| formula | symmetry | system | method | result | measured |
|---|---|---|---|---|---|
| α-TiY2O5 | - | - | r2SCAN+rVV10 | bulk modulus 151 GPa | - |
| KNaCl2 | R-3m | - | r2SCAN meta-GGA | net moment 0.00 μB/atom | - |
| triclinic W8GaSc7Sr16O48 | P-1, No. 2 | - | HSE06 hybrid DFT | largest atomic moment 0.39 μB; magnetisation 0.00 T; lead of parallel spins over the best other order -2 meV per magnetic atom | - |
| monoclinic SbAs3Te6 | Cm, No. 8 | - | DFT (PBEsol) | net moment 0.00 μB/atom | - |
| Ag2CdSn3Se8 | R-3m | - | r2SCAN+rVV10 | density 6.06 g/cm³; cohesive energy 3.23 eV/atom; states at Fermi level 0.005 per eV per atom | - |
| orthorhombic FeBiBa2S5 | Pnma, No. 62 | - | r2SCANh | calculated band gap 2.18 eV | band gap 1.28 eV (orthorhombic Pnma, powder, UV-vis-NIR absorption) |
| (1 0 1)-oriented chalcopyrite InAgSe2 surface | - | - | r2SCAN meta-GGA | surface energy 0.34 J/m2 | - |
| CuMg2InSe4 | Cm | - | r2SCAN+rVV10 | shear modulus 18 GPa; Young's modulus 49 GPa | - |
| Pt2SnSe3 | P-3m1 | - | r2SCAN+rVV10 | mean surface energy of the equilibrium shape 0.681 J/m²; share of the equilibrium shape on its main form of face 20 %; flatness of the equilibrium shape 1.96; elongation of the equilibrium shape 1; sphericity of the equilibrium shape 0.89; formation energy of a 5 nm particle -0.309 eV per atom | - |
| Wadsley–Roth VNb9O25 | - | bismuth replacing vanadium | r2SCAN, against HSE06's band edges | defect's donor level, below the conduction-band bottom 2.20 eV; defect's acceptor level, above the valence-band top 2.27 eV; defect's deepest level, from the nearer band edge 1.31 eV | - |
| (0 1 0)-oriented triclinic ordered In0.125Al0.875Si2O6 surface | P1, No. 1 | - | r2SCAN+rVV10 | surface energy 0.12 J/m2 | - |
| monoclinic ZrGe7Si16S48 | C2, No. 5 | - | r2SCANh | calculated band gap 2.73 eV | - |